At the PBEsol+DMFT level, NbSrF₆ (space group No. 225) (under uniaxial strain of -3.6% in the [110] direction, other dimensions fixed) shows a largest lasting magnetic moment of any d shell in the paramagnetic regime of 0.915 Bohr magnetons and an instantaneous d-shell moment (maximum over sites) of 1.319 Bohr magnetons.
At the DFT-LDA level, Sn₃Mg₄ (space group No. 71) (at 0.5 GPa) shows an electronic DOS in a window of about ±0.2 eV centered on the Fermi energy of 0.371 states/eV per atom.
According to HSE03, CdGaInO₄ (space group No. 160) has a calculated band gap of 1.99 eV.
At the HISS level, Al₄RuRh₂ (space group No. 160) shows an average volume per atom of 14.3 A^3/atom.
According to r2SCAN meta-GGA, PbFe₂Ca₃O₉ (space group No. 164) has an E_f of -2.02 eV/atom.
According to r2SCAN meta-GGA, Fe₄O₅ (space group No. 63) (remark: not the ground state) has an electronic DOS in a window of about ±0.4 eV centered on the Fermi energy of 0.381 states/eV per atom, a spin polarization near the Fermi level of -99.79 % and a largest local magnetic moment (spin contribution) of 3.910 Bohr magnetons.
At the TM level, Pt₂CoFe₃ (space group No. 10) shows an electronic DOS in a window of about ±0.2 eV centered on the Fermi energy of 0.537 states/eV per atom, a spin polarization near the Fermi level of -37.98 % and a largest local magnetic moment (spin contribution) of 2.877 Bohr magnetons.
According to HSE06 hybrid DFT, GaMnHf (space group No. 107) (remark: doubtful: it includes the strain energy of another functional's geometry) has an E_f of 0.32 eV/atom.
According to EAM (force field), Ti5CuNi2 (space group P4/mmm) has a G_Hill of 32.45 GPa, a Hill Young's modulus EH of 89.02 GPa, a highest Γ-point phonon frequency of the simulation cell of 355.2 cm-1, a total-energy difference E − E(ordered I4/mmm) of -0.254 meV/atom, an isotropic Poisson ratio (VRH) of 0.372 and a vL (polycrystal) of 5.280 km s⁻¹.
According to DFT (PBEsol), NaRbPo (space group No. 129) (remark: doubtful) has a static relative permittivity of 9.3.
At the r2SCAN meta-GGA level, Mn₃As₂O₈ (space group No. 2) (remark: not the ground state) shows a hole conductivity effective mass (directional harmonic mean) of 1.923 mₑ and a largest local magnetic moment (spin contribution) of 4.325 Bohr magnetons.
According to HISS, NiCo₄WSi₉ (space group No. 160) (ε_[11̄00] = -3.6%, uniaxial) has an electronic DOS in a window of about ±0.4 eV centered on the Fermi energy of 0.243 states/eV per atom.
According to PET-OMat-S+D3(BJ) (machine-learned potential), C₇H₆ClNO₄S (space group No. 2) (ε_[001] = -1%, uniaxial) has an average volume per atom of 10.8 A^3/atom. Experimentally, unstrained C7H6ClNO4S (P-1) has a volume of 11.39 Å³/atom (298 K, diffraction).
At the DFT (PBEsol) level, Hg₂Pb₂SSe₃ (space group No. 156) shows a crystal density of 6.992 g cm⁻³, a mean NN distance of 2.695 Å, an a-axis lattice constant of 4.272 Å, a lattice parameter c of 16.30 Å and a ⟨d⟩ from the Pb site to its 4 NNs of 2.940 Å.
At the DFT (PBEsol) level, AlAg₂AuSc₄ (space group No. 166) shows an electronic DOS in a window of about ±0.2 eV centered on the Fermi energy of 0.846 states/eV per atom, a G_Hill of 35.41 GPa, a Hill Young's modulus EH of 94.53 GPa, an elastic stiffness constant C11 of 156.7 GPa, an elastic stiffness constant C12 of 73.48 GPa and an elastic stiffness constant C13 of 55.65 GPa.
According to MS-B86bl, Co3AgAl4 (space group Im-3m) (remark: doubtful) has an E_f of -0.41 eV/atom.
At the PET-OMat-S (machine-learned potential) level, Ni₄AuFe₂ (space group No. 44) shows a G_Hill of 69.19 GPa, a Hill Young's modulus EH of 163.5 GPa, an isotropic Poisson ratio (VRH) of 0.181, a vL (polycrystal) of 4.091 km s⁻¹, an aggregate shear-wave velocity VS of 2.552 km s⁻¹ and a Debye characteristic temperature from elastic data of 364.3 K.
According to DFT-LDA, Zn₂Ca₂S₃Se (space group No. 156) has an average volume per atom of 24.4 A^3/atom.
According to TM, GaNiPtLi (space group No. 216) has an E_f of -0.53 eV/atom.
At the DFT (PBEsol) level, Si2Ge3 (space group R3m) shows an E_f of 0.01 eV/atom.
According to PET-OMat-S (machine-learned potential), Ag4Au5Pd (space group P2/m) has an average volume per atom of 17.5 A^3/atom.
At the HSE06@PBE level, PbSi4C5 (space group Cm) shows a calculated minimum direct band gap of 1.911 eV.
At the HSE06 hybrid DFT level, HfSiO₄ (space group No. 65) shows a calculated minimum direct band gap of 3.516 eV.
At the MACE-MPA-0 (machine-learned potential) level, PbGaRh₂Y (space group No. 129) shows an average volume per atom of 20.5 A^3/atom.
At the TASK level, K6OSe2 (space group P-3m1) (remark: doubtful) shows a hole conductivity effective mass (directional harmonic mean) of 4.411 mₑ.
According to DFT-LDA, MoS2 (space group P-6m2) has an average volume per atom of 17.6 A^3/atom. Experiment gives MoS2 (R3m) a volume of 17.61 Å³/atom (diffraction).
At the BLYP level, CdRbCO₃F (space group No. 187) shows an average volume per atom of 15.9 A^3/atom. In experiments on CdRbCO3F (P-6c2), the volume is 15.23 Å³/atom (293 K, diffraction).
According to DFT (PBEsol), InAu₂Fe (space group No. 47) (ε_[100] = -1.5%, uniaxial) has an electronic DOS in a window of about ±0.4 eV centered on the Fermi energy of 0.704 states/eV per atom, a largest local magnetic moment (spin contribution) of 2.662 Bohr magnetons, a strain energy Es of 0.987 meV/atom and a σ_uniaxial (tensile > 0) of -1.179 GPa.
According to PET-MAD-S 1.6+D3(BJ) (machine-learned potential), GaInP₂ (space group No. 160) (ordered, space group R3m, 12% unlike pairs) has an average volume per atom of 22.6 A^3/atom.
At the r2SCAN meta-GGA level, Ca2In (space group Cmcm) (at 1.5 GPa) (remark: doubtful: the cells may differ in a second way, such as a distortion that only some of them made, so their differences needn't come from the stated change) shows a ΔV/V0 of -7.431 %.
At the HSE06 hybrid DFT level, TiHfSr₂O₆ (space group No. 123) (at 7.5 GPa) shows a strong-absorption onset (α = 10 μm⁻¹) of 4.865 eV, a spectral reflectance at 589 nm of 12.12 %, a n(589 nm) of 2.068, an optical extinction coefficient at a wavelength of 589 nm of 0.000, a n(193 nm) of 1.959 and an optical extinction coefficient at a wavelength of 193 nm of 0.771.
According to SevenNet-0 (machine-learned potential), NiAg₇ (space group No. 12) has a G_Hill of 18.20 GPa, a Hill Young's modulus EH of 51.43 GPa, an isotropic Poisson ratio (VRH) of 0.413, a vL (polycrystal) of 3.531 km s⁻¹, an aggregate shear-wave velocity VS of 1.359 km s⁻¹ and a Debye characteristic temperature from elastic data of 178.0 K.